Computed values

[PET-OMat-S (machine-learned potential)] Hf2ZrC2N (C2/m): compression modulus = 238 GPa
[PBEsol] PdAg3 (Pm-3m): compression modulus = 137 GPa
[MACE-MPA-0 (machine-learned potential)] ordered Sr0.5Ca0.5Cl2 (R-3m): compression modulus = 39 GPa
[MACE-MPA-0 (machine-learned potential)] ordered Sn0.25Si0.75 (Fmm2): compression modulus = 59 GPa
[MACE-MPA-0 (machine-learned potential)] AlInMgO4 (R3m): compression modulus = 154 GPa
[PBEsol] ZnBa2TeO6 (Fm-3m): compression modulus = 132 GPa [measured: ZnBa2TeO6 (12-layer polytype, R-3m): bulk modulus 108 GPa (powder, synchrotron X-ray diffraction in a diamond anvil cell with neon)]
[PBEsol] ordered Si0.75Ge0.25 (P-4m2): compression modulus = 87 GPa
[PET-OMat-S (machine-learned potential)] NiCu3 (Pm-3m): compression modulus = 157 GPa
[PET-OMat-S (machine-learned potential)] ordered InSb0.25As0.25P0.5 (P-42m): compression modulus = 48 GPa
[PBEsol] BiFeV (F-43m): compression modulus = 156 GPa
[SevenNet-l3i5+D3(BJ) (machine-learned potential)] ZnSn3O4 (Pmm2): compression modulus = 31 GPa
[GFN1-xTB (tight binding)] CuAu-ordered In0.5Ga0.5P (P-4m2): compression modulus = 73 GPa
[PET-MAD-S 1.6 (machine-learned potential)] WRbN2F (P4/mmm): compression modulus = 151 GPa
[SevenNet-0 (machine-learned potential)] BaSrZrTiO6 (Pmmm): compression modulus = 160 GPa
[GFN1-xTB (tight binding)] AlGa10SbP12 (P1): compression modulus = 63 GPa
[PBEsol] Mg2CdZnO4 (Pm): compression modulus = 121 GPa
[GFN1-xTB (tight binding)] Ga2In5N7 (R3m): compression modulus = 82 GPa
[PET-OMat-S (machine-learned potential)] Cu3Zn2 (Immm): compression modulus = 118 GPa
[SevenNet-l3i5 (machine-learned potential)] ordered Mg0.4Cd0.6Se0.2Te0.8 (Cm): compression modulus = 35 GPa
[PBEsol] TiSiO4 (Pmc21): compression modulus = 15 GPa
[PET-OMat-S (machine-learned potential)] BiSbSeTe2 (Cm): compression modulus = 8 GPa
[PW91] rocksalt InN: compression modulus = 162 GPa [measured: bulk modulus 170 GPa (rocksalt)]
[PBE+D3(BJ)] InSbSe3 (R3m): compression modulus = 39 GPa
[EAM (force field)] CsCl-type MoTa: compression modulus = 218 GPa
[r2SCAN] CdK4As2 (R-3m): compression modulus = 16 GPa
[LDA] ordered Ga0.5Al0.5As0.5Sb0.5 (R3m): compression modulus = 64 GPa
[PBE] SiSeS (I2_12_12_1): compression modulus = 22 GPa
[MACE-MPA-0 (machine-learned potential)] ordered Al0.5In1.5O3 (R3): compression modulus = 165 GPa
[PET-OMat-S (machine-learned potential)] ordered Zn0.25Cd0.75Te0.5Se0.5 (Cmm2): compression modulus = 41 GPa
[MACE-MPA-0 (machine-learned potential)] Ag3Co (Pm-3m) (remark: not the ground state): compression modulus = 100 GPa
[GFN1-xTB (tight binding)] ordered Al0.125In0.125Ga0.75P0.5As0.5 (P1): compression modulus = 66 GPa
[MACE-MPA-0 (machine-learned potential)] PdPtGeSi (Pmn2_1): compression modulus = 143 GPa